Computed values

1. Y2ZnIn [Fm-3m], +1.5% biaxial strain in the (110) plane, other dimensions held: PBEsol (remark: without LO-TO splitting) highest phonon wavenumber at q = 0 (without LO–TO splitting) 151 cm⁻¹
2. Nb2TiMo [F-43m], on the lattice of Nb2WMo: MS-PBEl calculated energy band gap 0.00 eV
3. ordered Ba0.75Sr0.25O [Pm-3m, No. 221]: LDA volume 19.4 A^3/atom
4. GaAl5Sb6 [Pmm2, No. 25]: HSE06 calculated direct band gap 1.734 eV
5. half-Heusler TiIrAs, at 2 GPa: r2SCAN (remark: without LO-TO splitting) highest phonon wavenumber at q = 0 (without LO–TO splitting) 262 cm⁻¹
6. AuPd4In [P3m1, No. 156]: OFR2 formation energy from the elements -0.09 eV/atom
7. TiSnS2Se2 [Pm, No. 6], at 6 GPa: r²SCAN+D3(BJ) mean density of states in a window of roughly ±0.2 eV centred on EF 0.195 states/eV per atom
8. CsRbS [P4_2/mmc, No. 131]: r²SCAN+rVV10 (remark: doubtful: it includes the strain energy of another functional's geometry) formation energy from the elements -1.26 eV/atom
9. SrAl2Te4 [Cccm]: r2SCAN crystallographic density Dx 4.547 g/cm³, average nearest-neighbor distance 2.753 Å, a 6.755 Å, lattice parameter b 11.86 Å, unit-cell edge length c 11.89 Å, average Te-site bond length (2 nearest neighbors) 2.636 Å
10. γ-Ni2SiO4, -0.8% biaxial strain in the (110) plane: r2SCAN total magnetic moment per atom 0.57 Bohr magnetons per atom
11. B-Nb2O5 [C2/c, No. 15]: PBEsol formation energy from the elements -2.71 eV/atom; vs measured: Nb2O5 (phase not stated): formation enthalpy -462.96 kcal/mol (298 K)
12. ordered PbS0.25Se0.25Te0.5 [R3m, No. 160]: HSE06 formation energy from the elements -0.37 eV/atom
13. LaRhPb3 [I4mm]: r2SCAN lowest optical-branch frequency at the BZ center (negative for an imaginary mode) 51.57 cm⁻¹
14. Ga7Sn3 [C2/m, No. 12]: PBEsol volume 20.7 A^3/atom
15. wolframite-type NiMoO4 [P2/c, No. 13], +1.2% uniaxial strain along [100]: HSE06 (remark: not the ground state) total magnetic moment per atom 0.33 Bohr magnetons per atom
16. NiCu5Sn2 [Amm2]: PBEsol incompressibility 140 GPa
17. K2Te [Fm-3m], +1.5% uniaxial strain along [001]: r2SCAN volume 46.0 A^3/atom; vs measured: unstrained K2Te (Fm-3m): volume 45.15 Å³/atom (diffraction)
18. CaRu2GeAs [I4mm, No. 107]: HISS lowest optical-branch frequency at the BZ center (negative for an imaginary mode) 155.4 cm⁻¹
19. CsYHgF6 [P312, No. 149]: HSE06 calculated energy band gap 5.42 eV
20. Ga2BP3 [P3m1, No. 156]: WC+SOC hole effective mass (harmonic mean over directions) 0.238 mₑ
21. BAl2N3 [Imm2, No. 44]: r2SCAN average ε∞ 4.467, zero-frequency electronic refractive index (directional average) 2.114
22. ScNb2Si2 [P4/mbm, No. 127]: HSE12s volume 16.2 A^3/atom
23. Zr6PtBi2 [P-62m, No. 189]: PBEsol c33 169.3 GPa, c44 73.25 GPa, highest Γ-point phonon frequency of the simulation cell 216.1 cm⁻¹, polycrystalline Poisson's ratio ν (Hill average) 0.286, isotropic aggregate VP 4.533 km s⁻¹, aggregate shear-wave velocity VS 2.482 km s⁻¹
24. ordered Sn0.5Ge0.5Te2 [P-42c, No. 112]: r2SCAN (remark: doubtful: it relaxed to a cell whose proportions differ from the given one's by over 8%) formation energy from the elements -0.09 eV/atom